Computed values

Within HSE06, CuVS3 (Pnma) is found to have a calculated band gap of 0.75 eV.
Within r2SCAN, SrEuZr₂O₆ (Imm2) is found to have a calculated band gap of 0.19 eV.
Ba₄PdH₂F₆ (I4/mmm) was studied in GW (G₀W₀@HSE06), where its calculated band gap equals 2.62 eV.
Within r2SCAN+U, Sr2TiMoO6 (I4/m) is found to have a calculated band gap of 0.51 eV.
Within HSE06, LiYb2Cl5 (C2/c) is found to have a calculated band gap of 3.79 eV.
VB₂ (P6₃/mmc) was studied in PBE, where its calculated band gap equals 0.00 eV. Experimentally, VB2 (phase not stated) has a band gap of 0 eV (metallic, no gap).
CaY₂O₄ (Fd3̄m) was studied in HSE06, where its calculated band gap equals 5.80 eV.
Fe₈Ge₃O₁₆ (P1) was studied in r2SCAN+U, where its calculated band gap equals 0.58 eV.
KBiP₂S₆ (P2₁) was studied in r2SCAN, where its calculated band gap equals 2.53 eV. When it is measured, the optical gap is 2.3 eV (give or take 0.1, at room temperature, by diffuse reflectance, on a powder).
Er₃Cu₃Sb₄ (I4̄3d) was studied in r2SCAN (remark: 4f levels left out), where its calculated band gap equals 0.47 eV.
Within r2SCAN+D4, Li₄BiS₂Br₃ (R3̄m) is found to have a calculated band gap of 2.14 eV.
BiO(IO₃) (P2₁) was studied in HSE06, where its calculated band gap equals 4.05 eV. When BiO(IO3) (orthorhombic, Pca21) is measured, the optical gap is 3.13 eV (powder, 298 K, indirect, UV-vis diffuse reflectance).
Sc₂O₂S (P6₃/mmc) was studied in HSE06, where its calculated band gap equals 3.15 eV.
Within r2SCANh, Y3AlO6 (R-3) is found to have a calculated band gap of 6.16 eV.
YFe6Co7 (R-3c) was studied in r2SCAN, where its calculated band gap equals 0.00 eV.
Within r2SCAN, Mn₃CdN (Pm3̄m) is found to have a calculated band gap of 0.00 eV.
ordered BeSe₀.₆S₀.₄ (Cmc2₁) was studied in HSE06, where its calculated band gap equals 4.08 eV.
Within PBE, Li₃CeAl₆ (P6/mmm) is found to have a calculated band gap of 0.00 eV.
Within r2SCAN+D4, C₅H₂NBrCl₄ (P1) is found to have a calculated band gap of 3.21 eV.
Within r2SCAN, RbAg3S2 (P-3m1) is found to have a calculated band gap of 2.18 eV.
KNaTe₅ (Cmcm) was studied in r2SCAN+rVV10, where its calculated band gap equals 0.00 eV.
Cs₂Si₂S₅ (C2/c) was studied in HSEsol, where its calculated band gap equals 4.30 eV.
Within r2SCAN+rVV10, WSe4 (C2/c) is found to have a calculated band gap of 0.00 eV.
PrAuBi₂ (P4/nmm) was studied in HSE06 (remark: 4f levels left out), where its calculated band gap equals 0.00 eV.
PbIF (I4/mmm) was studied in HSE06, where its calculated band gap equals 2.97 eV.
TlAgSe (Pnma) was studied in an optimally tuned hybrid with spin-orbit coupling, where its calculated band gap equals 0.83 eV.
AlGeSe (R3̄m) was studied in DD-r2SCANH with spin-orbit coupling, where its calculated band gap equals 1.57 eV.
HeSiO₂ (Ima2) was studied in PBE0, where its calculated band gap equals 9.56 eV.
LaMnSi₃ (I4mm) was studied in r2SCAN, where its calculated band gap equals 0.00 eV.
Sr3Mn2As2Te2 (R-3m) was studied in r2SCAN, where its calculated band gap equals 0.86 eV.
Rb₂CaMnF₆ (Fm3̄m) was studied in HSE06, where its calculated band gap equals 5.21 eV.
Within r2SCAN+rVV10, NaPd₄P₂ (Cmmm) is found to have a calculated band gap of 0.00 eV.